First-principles data

an estimate of Ce³⁺'s light (r2SCAN+U ΔSCF and a learned potential's force constants) predicts that B2LaLuO6 [#2] has an estimated Stokes shift for trivalent cerium of 0.50 eV and an estimated FWHM of each of the two Ce³⁺ emission bands at 300 K of 277 meV.
r2SCAN predicts that the (101) surface plane of Fe5Ga2Si [#139] has a work function Φ of 4.40 eV.
r2SCAN gives Ba2PdGe3 [P6/mmm] a ρ_calc of 6.10 g/cm3, an E_hull (compound itself excluded from the hull) of -14 meV per atom, a cohesive energy per atom of 4.04 eV atom⁻¹ and a DOS at the Fermi level of 0.52 per eV per atom.
r2SCAN+rVV10 predicts that Ba2Ga12La5Sr [#25] has an atomic volume of 26.9 Å³ per atom.
r2SCAN+rVV10, against HSE06's band edges predicts that an interstitial H atom (H_i) in CaSe2Tl2 [#166] has a donor transition level below the conduction band minimum of 1.13 eV, an acceptor energy level EA measured from the top of the valence band of 0.19 eV, a min(ET − EV, EC − ET) for the deepest defect level of 0.19 eV and a defect formation energy of interstitial hydrogen in the +1 charge state for EF at the top of the valence band of 1.77 eV.
r2SCAN predicts that Ta4Ni17Te4 [P4mm] has an atomic volume of 14.4 Å³ per atom.
r2SCAN gives AsHfNaO5 [#33] a formation energy of -2.44 eV atom⁻¹.
r2SCAN gives B10HgNb2O2Ti4 [#187] a ρ_calc of 6.21 g/cm3, a cohesive energy per atom of 6.47 eV atom⁻¹ and a DOS at the Fermi level of 0.235 per eV per atom.
r2SCAN gives CuSbSe [#8] a ρ_calc of 5.59 g/cm3, an E_hull (compound itself excluded from the hull) of 32 meV per atom and a cohesive energy per atom of 3.12 eV atom⁻¹.
r2SCAN+U gives MnGa2O4 [R-3] a formation energy of -2.12 eV atom⁻¹.
r2SCAN+U predicts that Ca3Mn5O18Sr3Ti [#143] has a ρ_calc of 5.09 g/cm3 and an E_hull (compound itself excluded from the hull) of 35 meV per atom.
r2SCAN predicts that the (3-1-21) surface of Au2InTe6 [P-31m] has a specific surface energy of 0.20 J/m².
r2SCAN predicts that Ca5O24Re6 [#5] has a formation energy of -2.28 eV atom⁻¹.
r2SCANh gives Y8AgIn7O24 [P-1] a computed Eg (with SOC) of 1.60 eV, a ρ_calc of 6.46 g/cm3 and an E_hull (compound itself excluded from the hull) of 66 meV per atom.
an estimate of Ce³⁺'s light (PBEsol ΔSCF and a learned potential's force constants, scaled to measurement) predicts that Al17Gd12N3O45Si3 [#1] (site: Gd1) has a predicted energy of the 5d–4f luminescence of Ce³⁺ of 1.64 eV.
r2SCAN gives the (11-20) surface plane of Ca7Nb2O12 [#155] a specific surface energy of 1.05 J/m².
r2SCAN gives the (101) surface of Cu2RhSiS4 [I-42m] (remark: perhaps lowered by a distortion) a specific surface energy of 0.51 J/m².
r2SCAN predicts that interstitial He in CeRhAuSi [Cmcm] has a binding energy of a single interstitial He atom of -1.39 eV, a relaxation volume Ω_rel of an interstitial helium atom of 5.1 Å³ and a ΔM_tot of the cell on adding one He atom of 0.00 Bohr magnetons.
r2SCAN+rVV10 gives Cd2Cs2STe2 [#12] a ρ_calc of 5.01 g/cm3, an E_hull (compound itself excluded from the hull) of 8 meV per atom and a cohesive energy per atom of 2.76 eV atom⁻¹.
r2SCAN+rVV10 gives I3LiTh2 [#139] an atomic volume of 32.6 Å³ per atom.
r2SCAN gives In5MgNb6O24 [#2] (remark: the magnetic order is undecided) a magnetization M of 0.03 μB per atom.
r2SCAN predicts that ferroelectric barium aluminum oxide has a ρ_calc of 4.07 g/cm3, an E_hull (compound itself excluded from the hull) of -24 meV per atom and a cohesive energy per atom of 6.26 eV atom⁻¹.
PBEsol+DMFT at 600 K, paramagnetic predicts that orthorhombic samarium manganite (double counting: following, kelvin: 600) (remark: 4f levels left out; 4f moments left out) has a DMFT gap in the paramagnetic phase of 1.2 eV, a maximum single-axis long-lived local moment of the paramagnetic phase from DMFT of 3.90 Bohr magnetons and a largest instantaneous local magnetic moment along one axis from DMFT of 3.97 Bohr magnetons.
HSE06 gives CaGeO3 [I41/a] a computed minimum vertical gap between the valence and conduction bands of 4.65 eV and a computed Eg (with SOC) of 4.58 eV.